| crystal | space group | system | experiment | method | remark | result |
|---|---|---|---|---|---|---|
| MgHg2Zn3Te6 | Pmm2 | at 1 GPa | - | PBEsol+D3 | - | cell volume per atom 30 Å³/atom |
| SrNiHgGa₂ | #123 | - | - | WC | - | average DOS within approximately ±0.2 eV of the Fermi level 0.560 states/eV per atom |
| InGeTe3 | P21/m | - | - | HSE06 | - | calculated bandgap energy 0.0 eV |
| L12-ordered CoPt₃ | - | tetrahedral spin order | Co0.25Pt0.75 (Pm-3m): saturation moment per atom 0.61 μB | AM05 | - | magnetic moment 0.0 μB/atom |
| Sn₂Si₇C | #160 | - | - | PET-OMat-S (machine-learned potential) | - | C44 43.21 GPa; ν_VRH 0.244; Vickers hardness (empirical model) 7.379 GPa; polycrystalline longitudinal elastic wave velocity vl 6.381 km/s; aggregate shear-wave velocity VS 3.713 km/s; Debye temperature (elastic) 445.3 K |
| Y₄SnTe₄ | #12 | (100) biaxial strain, ε = -0.75% | - | r²SCAN | - | cell parameter a 14.68 Å; b lattice parameter 4.348 Å; lattice parameter c 10.68 Å; density 5.530 g/cm3; mean nearest-neighbour (NN) spacing 3.073 Å; minimum first-shell distance around Y 3.051 Å |
| TeSe₂ | #205 | - | - | rev-vdW-DF2 | - | E_form 0.2 eV per atom |
| Ba₂IrScO₆ | #225 | - | - | PBEsol+SOC | doubtful | average DOS within approximately ±0.2 eV of the Fermi level 0.457 states/eV per atom |